Computed values

* trigonal AcFeO₆I (No. 149): SevenNet-0 (machine-learned potential) volume 15 Å³ per atom
* tetragonal HfIr₅Al₄ (No. 123): TPSS volume 14 Å³ per atom
* trigonal In₂Al₂NAs₃ (No. 156): DFT-PBEsol volume 22 Å³ per atom
* orthorhombic K₂PdF₃Br (No. 38): SevenNet-l3i5 (machine-learned potential) volume 22 Å³ per atom
* monoclinic PtAuO₂ (No. 10): SevenNet-l3i5 (machine-learned potential) volume 15 Å³ per atom
* monoclinic ordered Ag₂Sn₀.₅Si₀.₅STe₂ (No. 8), ε_[010] = +1.2%, uniaxial: SevenNet-l3i5 (machine-learned potential) (remark: doubtful: it relaxed to a cell whose proportions differ from the given one's by over 8%) volume 29 Å³ per atom
* tetragonal MgCu₂SnS₄ (No. 111): hybrid DFT (HSE06) volume 21 Å³ per atom
* monoclinic ordered Cd₂Ge₀.₅Si₀.₅O₄ (No. 10), (010) in-plane biaxial strain of +0.8%: hybrid DFT (HSE06) volume 11 Å³ per atom
* rhombohedral Sr₃Y₄O₉ (No. 146): MACE-MPA-0 (machine-learned potential) volume 17 Å³ per atom
* monoclinic C₄H₇I₂NS₂ (No. 9), 10 GPa: rVV10 volume 11 Å³ per atom [experiment: C4H7I2NS2 (Cc) at ambient pressure: volume = 15.58 Å³/atom (293 K, diffraction)]
* tetragonal B₂PAs (No. 122), ε_[001] = +1.6%, uniaxial: DFT-PBEsol volume 13 Å³ per atom
* triclinic ordered HgSe₀.₇₅S₀.₂₅ (No. 2): r²SCAN+D3(BJ) volume 27 Å³ per atom